DFT results

## AgCd₂GaS₄ (I4̄2m, tetragonal)
r²SCAN results
remark: without LO-TO splitting
highest-frequency Γ mode without LO–TO splitting: 338 1/cm

## 2H-copper gallium oxide
r²SCAN results
remark: without LO-TO splitting
highest-frequency Γ mode without LO–TO splitting: 767 1/cm
experimental value: CuGaO2 (rhombohedral delafossite, R-3m): highest zone-centre phonon 729 cm⁻¹ (Raman spectroscopy)

## Sr₅As₄ (Cmce, orthorhombic)
r2SCAN+rVV10 results
remark: without LO-TO splitting
highest-frequency Γ mode without LO–TO splitting: 221 1/cm

## manganese(II) iodate (P2₁, monoclinic)
r²SCAN results
remark: without LO-TO splitting
highest-frequency Γ mode without LO–TO splitting: 788 1/cm

## La₅AgS₈ (I4̄, tetragonal)
r²SCAN results
remark: without LO-TO splitting
highest-frequency Γ mode without LO–TO splitting: 288 1/cm

## 4M-yttrium fluoroselenide
r²SCAN results
remark: without LO-TO splitting
highest-frequency Γ mode without LO–TO splitting: 470 1/cm

## YZn₃As₃ (P6₃/mmc, hexagonal)
r²SCAN results
remark: has imaginary modes; without LO-TO splitting
highest-frequency Γ mode without LO–TO splitting: 273 1/cm

## Ni2SeS (Cmm2)
r²SCAN results
remark: without LO-TO splitting
highest-frequency Γ mode without LO–TO splitting: 339 1/cm